Compound & Symmetry & experiment & Theory & Remark & Energy of formation [eV/atom] \\
\hline
RhCu & No. 99 & - & r2SCAN & - & 0.07 \\
ScSnSbTe4 & No. 160 & - & HSE06 & doubtful: it includes the strain energy of another functional's geometry & -0.62 \\
MgPb2S2Se & No. 139 & - & LDA & - & -0.83 \\
NaZnAs & P-6m2 & - & PET-MAD-S 1.6 (machine-learned potential) & - & -0.52 \\
Y2AgO2 & No. 139 & - & PBEsol & - & -2.50 \\
SiWO5 & No. 15 & - & LDA & doubtful: it includes the strain energy of another functional's geometry & -2.69 \\
AgTlTe & No. 187 & AgTlTe (Pnma): formation enthalpy -63.59 kJ/mol (298 K, EMF) & PBEsol & - & -0.13 \\
VMnAl & No. 107 & - & HSE06 & - & 0.20 \\
Rb4BeP2 & R-3m & - & PET-OMat-S (machine-learned potential) & - & -0.35 \\
SrPtGe2Si & No. 107 & - & LDA & - & -0.71 \\
ScSbFe2O6 & No. 146 & - & r2SCAN & not the ground state & -2.00 \\
Sn2GeSeS2 & Cm & - & PBEsol & - & -0.39 \\
Zr2TiNi & P4/mmm & - & r2SCAN & - & -0.16 \\
TiNb2Ru5Al2 & P4/mmm & - & PBEsol & - & -0.56 \\
Hf2CuGa & No. 38 & - & HSE06 & doubtful: it includes the strain energy of another functional's geometry & -0.32 \\
Hf4Ti4BiAsSb2 & No. 38 & - & revTPSS & doubtful: it includes the strain energy of another functional's geometry & -0.57 \\
CaScTiPt2 & No. 119 & - & HSE06 & - & -0.96 \\
Nb6PtGa & No. 200 & - & HSE06 & - & -0.38 \\
MoRh3Al2 & No. 123 & - & BEEF-vdW & - & -0.75 \\
BaCaPH & No. 186 & - & PET-OMat-S+D3(BJ) (machine-learned potential) & - & -0.91 \\
YbNi2Si2 & No. 139 & - & HSE06 & - & -0.64 \\
Mg2SeTe & No. 156 & - & LDA & - & -1.02 \\
YNiZnSi2 & No. 119 & - & LAK & - & -0.60 \\
Os2N & No. 194 & - & LDA & - & 0.52 \\